HgSe₂Te₂Zn₃ (Cm, #8)
functional: LDA
atomic volume: 26.7 Å³/atom

SeZr (P-6m2, #187), keeping the ZrTe lattice
functional: PET-MAD-S 1.6 (machine-learned potential)
remark: without LO-TO splitting
ω_max(Γ): 178 cm⁻¹

CsRbCdMg2O4 (Cm)
functional: HSE06
calculated band-gap energy: 3.04 eV

Ba₂IrNZn (P4/mmm, #123), uniaxial strain ε = +1% along [110]
functional: r2SCAN
softest optical mode frequency at q = 0 (negative if unstable): 30.23 cm⁻¹

CdIr₇ (Fm-3m, #225)
functional: HSE06
calculated band-gap energy: 0.00 eV

magnesium thioaluminate (MgAl₂S₄) (P-42m, #111)
functional: LDA
calculated band-gap energy: 2.74 eV
experimental value: MgAl2S4 (Pnma): band gap = 4.14 eV (single crystal, 300 K, optical energy gap)

HgK₂Se₂ (I4/mmm, #139)
functional: PET-OMat-S (machine-learned potential)
atomic volume: 39.7 Å³/atom

RuTa₅ (Cmmm, #65), uniaxial strain ε = +3% along [100]
functional: HISS
near-Fermi-level density of states (DOS, window half-width ≈ 0.2 eV): 0.628 states/eV per atom
elastic strain energy: 9.453 meV/atom
uniaxial tensile stress (negative in compression): 6.321 GPa

Ga6P3As2Sb (Pmm2)
functional: EV93
harmonic mean of the directional hole effective masses: 0.197 m₀

CdMg₄O₆Zn (C2/m, #12)
functional: LDA
atomic volume: 9.9 Å³/atom

Ca₂S₄SeZn₃ (I-4m2, #119)
functional: r2SCAN
atomic volume: 24.2 Å³/atom

SiGeC2 (Ama2)
functional: PBEsol
remark: doubtful: the cell and its end members may not have kept one structure
mixing energy relative to SiC and GeC in the Ama2 structure: 40.08 meV/atom

CuS₃SnY (P2₁/m, #11)
functional: SG4
atomic volume: 20.3 Å³/atom

CFLaO₃ (P-62m, #189), under +1.2% shear between [0001] and [11-20]
functional: r2SCAN
remark: without LO-TO splitting
ω_max(Γ): 1467 cm⁻¹

magnesium iodide (MgI₂) (R-3m, #166)
functional: r2SCAN+D3(BJ)
remark: without LO-TO splitting
ω_max(Γ): 265 cm⁻¹

CdPbSeSn₂Te₃ (Pmmm, #47)
functional: LDA
calculated band-gap energy: 0.00 eV